{"formula": "H8Zn3P2O12", "sg": "P21/c, no. 14", "xc": "hybrid DFT (HSE06)", "computed min. direct gap [eV]": 6.157}
{"formula": "C10H4F2O2S", "sg": "Pnma, no. 62", "xc": "HSE06+D3", "computed min. direct gap [eV]": 4.673, "G_Hill [GPa]": 5.24, "Young's modulus (Voigt–Reuss–Hill average) [GPa]": 13.66, "Poisson's ratio (Hill)": 0.304}
{"formula": "silver thiogallate", "sg": "P3m1, no. 156", "case": "+3% [11-20] uniaxial strain", "xc": "DFT-LDA", "computed min. direct gap [eV]": 0.724, "observed": "unstrained AgGaS2 (I-42d): band gap 2.73 eV (direct)"}
{"formula": "tungsten diselenide", "sg": "P-6m2, no. 187", "case": "(0001)-plane biaxial strain: +1.5%", "xc": "HSE06+D3", "computed min. direct gap [eV]": 1.856, "hole effective mass m_h* harmonically averaged over directions [m₀]": 0.786, "energy difference ΔE with respect to the unstrained lattice [meV/atom]": 6.807, "mean biaxial stress (tension positive) [GPa]": 3.484, "observed": "WSe2 (monolayer, P63/mmc): hole mass 0.45 m_e (monolayer, temperature dependence of Shubnikov-de Haas oscillation amplitude); unstrained WSe2 (2H, P63/mmc): smallest direct gap 1.78 eV (single crystal, 117 K, A exciton series limit, n = 2 to 5, thickness above 200 nm, exciton absorption series)"}
{"formula": "Cs2GeClBr3", "sg": "Immm", "case": "-3% biaxial strain in the (001) plane, other dimensions held", "xc": "hybrid DFT (HSE06)", "computed min. direct gap [eV]": 1.644, "hole effective mass m_h* harmonically averaged over directions [m₀]": 0.157, "energy difference ΔE with respect to the unstrained lattice [meV/atom]": 11.22, "mean biaxial stress (tension positive) [GPa]": -1.677}
{"formula": "AuRhO2", "sg": "R-3m", "case": "+3.6% shear strain between [1-100] and [0001]", "xc": "DFT (r2SCAN)", "remark": "doubtful", "computed min. direct gap [eV]": 1.437}
{"formula": "NaAg2AlCl6", "sg": "R3", "case": "+2.4% biaxial strain in the (10-10) plane, other dimensions held", "xc": "hybrid DFT (HSE06)", "computed min. direct gap [eV]": 4.235}
{"formula": "SrCdTi2N4", "sg": "P4mm", "xc": "hybrid DFT (HSE06)", "computed min. direct gap [eV]": 1.494}
{"formula": "IGZO", "sg": "R3m, no. 160", "case": "(11-20)-plane biaxial strain: +3%", "xc": "hybrid DFT (HSE06)", "computed min. direct gap [eV]": 2.641, "observed": "unstrained InGaZnO4 (R-3m): band gap 3.27 eV (powder, optical gap)"}
{"formula": "lonsdaleite silicon", "case": "+1.5% shear deformation between [0001] and [1-100]", "xc": "HISS", "computed min. direct gap [eV]": 2.053, "hole effective mass m_h* harmonically averaged over directions [m₀]": 0.263, "observed": "unstrained Si (Fd-3m): smallest direct gap 3.4 eV (300 K); unstrained Si (phase not stated): hole mass 0.16 m_e (smallest effective mass)"}
{"formula": "Pb2Te5", "sg": "C2/m", "case": "on the lattice of Sn2Te5", "xc": "DFT (r2SCAN)", "computed min. direct gap [eV]": 0.778}
{"formula": "C10H20N6NiO8S2", "sg": "P-1, no. 2", "case": "at 1 GPa", "xc": "DSH", "computed min. direct gap [eV]": 7.106}
{"formula": "Cd3STe2", "sg": "Imm2, no. 44", "xc": "DFT (PBEsol)", "computed min. direct gap [eV]": 0.488}
{"formula": "xenon difluoride", "sg": "I4/mmm, no. 139", "case": "+0.75% [001] uniaxial strain", "xc": "HSE06+D3", "computed min. direct gap [eV]": 4.827, "hole effective mass m_h* harmonically averaged over directions [m₀]": 1.812}
{"formula": "xenon", "sg": "Fm-3m, no. 225", "xc": "HSEsol", "computed min. direct gap [eV]": 7.319, "observed": "Xe (solid, Fm-3m): band gap 9.28 eV (exciton absorption spectrum)"}
{"formula": "KRbSe2O8F2", "sg": "P1", "case": "-3% biaxial strain in the (010) plane, other dimensions held", "xc": "HSEsol", "computed min. direct gap [eV]": 5.161}
{"formula": "AlGaS2", "sg": "Cm, no. 8", "xc": "HSE06+D3", "computed min. direct gap [eV]": 2.915, "hole effective mass m_h* harmonically averaged over directions [m₀]": 0.652}
{"formula": "BePb4S3Se2", "sg": "I4/mmm, no. 139", "xc": "hybrid DFT (HSE06)", "computed min. direct gap [eV]": 1.676}
{"formula": "PbMg5Se6", "sg": "C2/m, no. 12", "xc": "DFT (r2SCAN)", "computed min. direct gap [eV]": 2.959}
{"formula": "Sc2In2GaN5", "sg": "R3m, no. 160", "xc": "hybrid DFT (HSE06)", "computed min. direct gap [eV]": 2.539}
{"formula": "Cr2S3Se", "sg": "P3m1", "xc": "HSE06+D3(BJ)", "computed min. direct gap [eV]": 0.831}
{"formula": "CsRbAgSb", "sg": "P21/m, no. 11", "xc": "TASK", "computed min. direct gap [eV]": 2.117}
{"formula": "In2Al2STe3", "sg": "P3m1", "case": "-1% biaxial strain in the (0001) plane", "xc": "r2SCANh", "computed min. direct gap [eV]": 1.495}
{"formula": "CH4N2O", "sg": "Pnma, no. 62", "xc": "PBE0", "computed min. direct gap [eV]": 7.642}
{"formula": "Sc6AsN5", "sg": "P31m, no. 157", "case": "(0001) biaxial strain, ε_∥ = +1%, ε_⊥ = 0", "xc": "hybrid DFT (HSE06)", "computed min. direct gap [eV]": 2.748, "energy difference ΔE with respect to the unstrained lattice [meV/atom]": 2.981, "mean biaxial stress (tension positive) [GPa]": 2.949}
{"formula": "ilmenite-type ZnSiO3", "sg": "R-3", "case": "+2% biaxial strain in the (10-10) plane", "xc": "hybrid DFT (HSE06)", "computed min. direct gap [eV]": 5.719, "hole effective mass m_h* harmonically averaged over directions [m₀]": 1.474, "energy difference ΔE with respect to the unstrained lattice [meV/atom]": 6.627, "mean biaxial stress (tension positive) [GPa]": 5.083}
{"formula": "NaCdI3", "sg": "R-3, no. 148", "case": "(0001)-plane biaxial strain: +1%", "xc": "hybrid DFT (HSE06)", "computed min. direct gap [eV]": 3.351, "hole effective mass m_h* harmonically averaged over directions [m₀]": 1.058}
{"formula": "Pb5SnSe6", "sg": "P-3m1, no. 164", "case": "(11-20)-plane biaxial strain: +3%", "xc": "hybrid DFT (HSE06)", "computed min. direct gap [eV]": 0.640, "energy difference ΔE with respect to the unstrained lattice [meV/atom]": 14.74, "mean biaxial stress (tension positive) [GPa]": 2.627}
{"formula": "Sn3Zn3Se5Te", "sg": "P3m1", "xc": "hybrid DFT (HSE06)", "computed min. direct gap [eV]": 0.916}
{"formula": "BSiAsN4", "sg": "R3, no. 146", "xc": "HSE03", "computed min. direct gap [eV]": 5.456}
{"formula": "MgZnAl4O8", "sg": "F-43m, no. 216", "case": "at 8 GPa", "xc": "DFT (r2SCAN)", "computed min. direct gap [eV]": 5.588}
{"formula": "Cs2LiYI6", "sg": "Fm-3m, no. 225", "case": "+1% [110] uniaxial strain", "xc": "B1WC", "computed min. direct gap [eV]": 3.985, "energy difference ΔE with respect to the unstrained lattice [meV/atom]": 0.208, "uniaxial stress σ (positive in tension) [GPa]": 0.213}